Simulation summary

* lanthanum manganese antimonide (La3MnSb5) (#193), on the lattice of La3TiSb5: EV93 (remark: doubtful) density of states within about 0.4 eV of the Fermi level 0.492 states/eV per atom
* molybdenum cobalt nickel silicide (Mo4CoNi3Si4) (#6): DFT (r2SCAN) density 8.076 g/cm³, mean distance to the nearest neighbour 2.356 Å, lattice constant a 6.011 Å, lattice constant b 3.583 Å, lattice constant c 6.980 Å, β of the conventional cell 90.24 °
* Fe3Si (Fm-3m): optB86b-vdW elastic constant C12 180.6 GPa, elastic constant C44 150.1 GPa, largest spin moment on one atom 2.468 μB, Poisson's ratio (Hill average) 0.297 [experiment: C12 156 GPa (single crystal, 293 K, ultrasonic), C44 135 GPa (single crystal, 293 K, ultrasonic), ordered moment 2.4 μB (for Fe)]
* ScCoC (P42/mmc), spins ferromagnetic: DFT (PBEsol) (remark: doubtful) largest spin moment on one atom 0.280 μB
* ordered Sn0.8Ge0.2S0.8Se1.2 (#156), +1.2% uniaxial strain along [0001]: HSE06+D3 volume 24.8 Å³ per atom
* scandium silver selenide (ScAgSe2) (#156): evGW@r²SCAN computed smallest direct gap 3.075 eV
* Nb6FeSb2 (P-62m): PET-OMat-S (machine-learned potential) volume 18.5 Å³ per atom
* Ta-Ag-Zn compound TaAg5Zn4 (#123): DFT (PBEsol) elastic constant C33 140.5 GPa, elastic constant C44 71.78 GPa, Poisson's ratio (Hill average) 0.353, longitudinal speed of sound in a polycrystal 4.143 km/s, transverse speed of sound in a polycrystal 1.974 km/s, elastic Debye temperature 265.1 K